DFT results

| crystal | space group | case | method | remark | result | expt. |
|---|---|---|---|---|---|---|
| tetragonal KLiTe | P4/nmm, no. 129 | +1% biaxial strain in the (001) plane | SevenNet-l3i5 (machine-learned potential) | - | energy relative to the unstrained cell 0.595 meV/atom; mean in-plane stress, positive in tension 0.311 GPa | - |
| In8TeSSe6 | R3m | - | PBE+D3(BJ) | - | lattice constant a 8.099 Å; lattice constant c 25.13 Å; density 5.415 g/cm³; mean distance to the nearest neighbour 2.646 Å; shortest distance from Te to its first shell of neighbours 2.816 Å; longest distance from Te to its first shell of neighbours 2.816 Å | - |
| orthorhombic TiTaSi4 | F222, no. 22 | +3% uniaxial strain along [100] | r2SCAN | - | volume 15 Å³/atom | - |
| orthorhombic SnO2 (tin dioxide) | Fddd, no. 70 | - | PBEsol | - | volume 23 Å³/atom | SnO2 (P42/mnm): volume 11.91 Å³/atom (diffraction) |
| SnGeSi2O8 | C2 | - | PBE | doubtful: it includes the strain energy of another functional's geometry | energy of formation -2.0 eV/atom | - |
| rhombohedral MnCr2TiO6 | R3, no. 146 | - | PBE | - | largest spin moment on one atom 4.580 μB | - |
| orthorhombic Tl2NiFeF7 | Imma, no. 74 | - | PBE+U | - | volume 16 Å³/atom | - |
| trigonal WNbS2Se2 | P3m1, no. 156 | - | PBE+D3(BJ) | - | density of states at the Fermi level 0.487 states/eV per atom | - |
| R8 germanium | - | - | Tersoff (force field) | doubtful: it relaxed to a cell whose proportions differ from the given one's by over 8% | volume 21 Å³/atom | Ge (Fd-3m): volume 22.64 Å³/atom (298 K, diffraction) |
| tetragonal Sr2TiNbO6 | P4/mmm, no. 123 | +1.5% biaxial strain in the (001) plane | PBEsol | - | strain normal to the (001) plane -0.750 % | - |
| cubic La2ScTiO6 | Fm-3m, no. 225 | - | LAK | - | density of states within about 0.2 eV of the Fermi level 0.490 states/eV per atom | - |
| tetragonal Ta2Mo2GeSi7 | P4mm, no. 99 | - | PBE | - | volume 14 Å³/atom | - |
| orthorhombic TiNbMo2 | Imm2, no. 44 | - | WC | - | calculated band gap 0.0 eV | - |
| monoclinic ordered Sn0.3125Ge0.6875 | Pm, no. 6 | - | GFN1-xTB (tight binding) | - | volume 27 Å³/atom | - |
| trigonal InAl2P2As | P3m1, no. 156 | +3.38% shear strain between [1-100] and [11-20] | GW (G0W0 from PBE) | - | calculated band gap 1.0 eV | - |
| tetragonal BiOBr | P4/nmm | -0.75% uniaxial strain along [100] | LDA | doubtful | hole mass (harmonic mean over directions) 1.023 m_e | - |
| trigonal ordered ZnS0.625Se0.375 | P3m1, no. 156 | - | PET-OMat-S+D3(BJ) (machine-learned potential) | - | volume 21 Å³/atom | - |
| rhombohedral ZnCdGeSiO6 | R3, no. 146 | - | WC | - | calculated band gap 2.4 eV | - |
| cubic perovskite BaCrO3 | Pm-3m, no. 221 | - | PBEsol | not the ground state | bulk modulus 182 GPa | - |
| triclinic SnSiGe2O8 | P-1, no. 2 | -0.5% biaxial strain in the (001) plane | PBEsol | - | calculated smallest direct gap 1.303 eV | - |
| cubic HfSc3N4 | Pm-3m, no. 221 | - | MACE-MPA-0 (machine-learned potential) | - | bulk modulus 223 GPa | - |
| orthorhombic B3NAs2 | Imm2, no. 44 | - | r2SCAN | - | volume 11 Å³/atom | - |
| monoclinic ordered Mg0.5Zn0.5O | Pm, no. 6 | +2.25% shear strain between [001] and [010] | PBEsol | - | calculated band gap 1.6 eV | Mg0.5Zn0.5O (alloy): band gap 4.5 eV (film, metastable solid solution) |
| rhombohedral Co2Ni3Si10 | R-3m, no. 166 | -0.8% biaxial strain in the (0001) plane | GFN1-xTB (tight binding) | - | volume 14 Å³/atom | - |